DFT results

LiCuGa2Se2S2 in C2 by HSE06 => maximum first-shell bond length around gallium 2.409 Å
Mo2Cr3Fe in R-3m, -1.5% uniaxial strain along [11-20] by HSE06 => N(E) within ~0.2 eV of E$_F$ 0.703 states/eV per atom, E$_{strain}$ 2.105 meV per atom, uniaxial stress (tension positive) -3.696 GPa
Cd2ZnS2Se in Imm2 by r²SCAN => volume 24.4 A^3/atom
H$_2$IKS in Pmma by PET-OMat-S (machine-learned potential) => ΔH$_f$ -0.74 eV atom⁻¹
NbO$_4$Y in C2/m by HISS => volume 15.0 A^3/atom; vs observed: NbO4Y (C2/c): volume = 12.22 Å³/atom (diffraction)
Cd5HgS5Se in P3m1 by r²SCAN => m$_h$* (harmonic average over directions) 0.303 m0
Ba$_2$Bi$_2$O$_2$Te$_3$ in C2/m by MACE-MPA-0 (machine-learned potential) => compression modulus 28 GPa
CuInSe$_3$Zn in Cm by MS2 (remark: doubtful: it includes the strain energy of another functional's geometry) => ΔH$_f$ -0.47 eV atom⁻¹
CNSiW in P3m1 by GGA-PBEsol (remark: without LO-TO splitting) => highest Γ-point phonon frequency 893 1/cm
Ag$_3$O$_6$ScY$_2$ in C2/m by MACE-MPA-0 (machine-learned potential) (remark: without LO-TO splitting) => highest Γ-point phonon frequency 554 1/cm
Ga$_3$In$_3$P$_4$Sb$_2$ in P3m1, strained +1.5% in shear between [11$\bar{2}$0] and [1$\bar{1}$00] by r²SCAN => E$_{strain}$ 0.685 meV per atom, shearing stress 0.567 GPa
BiCuO4 in Cmmm, +1% biaxial strain in the (001) plane, other dimensions held by PET-OMat-S (machine-learned potential) (remark: without LO-TO splitting) => highest Γ-point phonon frequency 518 1/cm
AgPdY$_2$ in Amm2 by SOGGA => N(E) within ~0.2 eV of E$_F$ 0.630 states/eV per atom, Fermi velocity averaged over the Fermi surface 4.201 10⁵ m/s
C$_2$LiO$_2$ in C2/m, +1% isotropic strain within the (010) plane by HSE06 (remark: without LO-TO splitting) => highest Γ-point phonon frequency 1896 1/cm
cubic BAs in F-43m, +1.6% uniaxial strain along [110] by HSE06 => calculated band gap E$_g$ 1.67 eV; vs observed: unstrained BAs (F-43m): band gap = 1.8 eV (approximate value)
Cr$_2$Ti in Fd$\bar{3}$m, +1% axial strain along [111] at fixed cross-section by r²SCAN (remark: without LO-TO splitting) => highest Γ-point phonon frequency 402 1/cm